PBE+U predicts that BiFe₂O₆Ru [R3] has a largest local spin magnetic moment μ_spin of 4.100 Bohr magnetons.
rev-vdW-DF2 predicts that tetragonal BiBrO [P4/nmm] (uniaxial [100] strain of +1.5%, laterally clamped) (remark: doubtful) has a hole effective mass (harmonic mean over directions) of 1.191 mₑ.
PBE gives Co₂GePd₂Si₃ [Pm] an average nearest-neighbor distance at the 10-coordinate Co site of 2.600 Å.
SevenNet-0 (machine-learned potential) predicts that Ba₂LaNbO₆ [Pmm2] has a volume per atom of 19 Å3/atom. Experiment gives Ba2LaNbO6 (C2/m) a volume of 15.61 Å³/atom (300 K, diffraction).
MACE-MPA-0 (machine-learned potential) gives NbO₆Zr₂ [P3̄m1] (remark: without LO-TO splitting) a highest-frequency Γ mode without LO–TO splitting of 549 cm⁻¹.
SevenNet-l3i5+D3(BJ) (machine-learned potential) gives GaNO₄ [I4̄] (remark: without LO-TO splitting) a highest-frequency Γ mode without LO–TO splitting of 875 cm⁻¹.
PBEsol predicts that zircon-type ScPO4 [I41/amd] (-0.5% biaxial strain in the (001) plane) has a hole effective mass (harmonic mean over directions) of 2.341 mₑ, a strain energy per atom of 0.505 meV atom⁻¹ and a half-trace of the in-plane stress tensor (compression negative) of -1.377 GPa.
PBE gives NbO₁₀TaV₂ [Pm] ((100) biaxial strain, ε = +0.5%) a strain energy per atom of 0.041 meV atom⁻¹ and a half-trace of the in-plane stress tensor (compression negative) of 0.432 GPa.